DFT results

Calculations on Cs4Au6S5 (P31m) (+1.5% uniaxial strain along [0001]) with HSE06@PBE yield a theoretical E$_{g}$ of 3.13 eV.
With DFT-LDA, we obtain for zinc-blende GaN (#216) a volume per atom of 11.1 A^3/atom. In the lab, GaN (P63mc) shows a volume of 11.52 Å³/atom (diffraction).
With RPBE, we obtain for wurtzite GaAs (#186) (biaxially strained by +0.75% in the (0001) plane) a volume per atom of 24.8 A^3/atom. Experiment gives unstrained GaAs (F-43m) a volume of 22.59 Å³/atom (diffraction).
Calculations on ZrGe$_{2}$SiO$_{8}$ (#38) with r²SCAN yield a volume per atom of 9.9 A^3/atom.
Calculations on LaScS3 (P3m1) with GGA-PBEsol yield a density of 4.170 g/cc, a mean nearest-neighbour (NN) spacing of 2.643 Å, an a of 4.403 Å, a c-axis length of 6.641 Å and a mean first-shell distance ⟨R⟩ for the S site of 3.029 Å.
With GGA-PBE, we obtain for ordered Ta$_{0.5}$Nb$_{0.5}$ (#129) (ordered P4/nmm structure with 50% unlike-atom pairs) an a of 3.309 Å, a c-axis length of 13.28 Å, a density of 12.51 g/cc and a mean nearest-neighbour (NN) spacing of 2.864 Å.
Calculations on LaFePtGe$_{2}$ (#119) with MACE-MPA-0 (machine-learned potential) yield a c$_{44}$ of 51.66 GPa.
Calculations on Hf$_{2}$NbTiO$_{8}$ (#111) (biaxially strained by -1.5% in the (001) plane) with GGA-PBEsol (remark: doubtful: the cells may be in different spin or electronic states, so their differences needn't come from the stated change) yield a volume per atom of 10.2 A^3/atom.
Calculations on Ti3V3C2N4 (C2/m) (-2.4% biaxial strain in the (001) plane) with PET-OMat-S (machine-learned potential) yield a volume per atom of 9.1 A^3/atom.
Calculations on MgZn$_{2}$In$_{2}$O$_{6}$ (#160) (biaxially strained by +0.8% in the (0001) plane) with MACE-MPA-0+D3(BJ) (machine-learned potential) yield a total energy per atom referenced to zero strain of 1.419 meV per atom and an avg. in-plane stress (+ = tension) of 2.153 GPa.
With GGA-PBE, we obtain for Hf4FeSb2 (I4/mcm) a volume per atom of 21.9 A^3/atom.
Calculations on ordered SnS$_{0.5}$Se$_{0.5}$ (#166) with GGA-PBE yield a formation energy of -0.41 eV/atom.
Calculations on HfSnS4 (I41/a) with r²SCAN yield a theoretical E$_{g}$ of 0.49 eV.
With modified Tersoff (force field), we obtain for hexagonal diamond Si (#194) (uniaxial [1-100] strain of +1.2%) (remark: without LO-TO splitting) an ω$_{max}$(Γ) of 620 cm^-1. Experiment gives unstrained Si (4-layer polytype, P63/mmc) a highest zone-centre phonon of 516 cm⁻¹ (powder, Raman at room temperature).
With Stillinger-Weber (force field), we obtain for Cd$_{2}$HgSe$_{3}$ (#156) a bulk modulus of 53 GPa.
With GGA-PBE, we obtain for Ni4In3Al3 (P2/m) a formation energy of -0.36 eV/atom.